{"compound": "ReO3-type scandium fluoride", "expt.": "highest zone-centre phonon = 520 cm⁻¹ (powder, infrared absorption band)", "method": "GGA-PBE", "remark": "without LO-TO splitting", "highest zone-center phonon frequency [cm⁻¹]": 433}
{"compound": "cadmium mercury sulfide CdHgS2", "space_group": "P3m1", "system": "biaxially strained by +2.4% in the (10-10) plane, cell otherwise fixed", "method": "Stillinger-Weber (force field)", "remark": "without LO-TO splitting", "highest zone-center phonon frequency [cm⁻¹]": 356}